DFT results

Q: What does GW (G₀W₀@PBE) give for rhombohedral ZrSc2PbO6 (space group R32)?
A: The computed Eg is 3.4 eV.

Q: What does LDA give for orthorhombic uranium digermanide (space group Cmmm) (+4.5% (100) biaxial strain)?
A: The N(E) within ~0.2 eV of EF is 1.931 states/eV per atom, the spin polarization near the Fermi level is 62.96 %, the maximum local spin moment is 1.451 Bohr magnetons, the strain energy is 35.20 meV/atom and the avg. in-plane stress (+ = tension) is 6.036 GPa.
In the lab, unstrained UGe2 (orthorhombic, Cmmm) shows an ordered moment of 1.5 μB (single crystal, for U).

Task: estimate the LDA result for cubic aluminum nitride (space group F-43m).
Answer: volume 10 Å³/atom
In experiments on AlN (P63mc), the volume is 10.43 Å³/atom (diffraction).

Q: What does r²SCAN+D3(BJ) give for delta-GaSe (space group P63mc) (-1.2% uniaxial strain along [1-100])?
A: The volume is 24 Å³/atom.
In experiments on unstrained GaSe (P63mc), the volume is 24.41 Å³/atom (diffraction).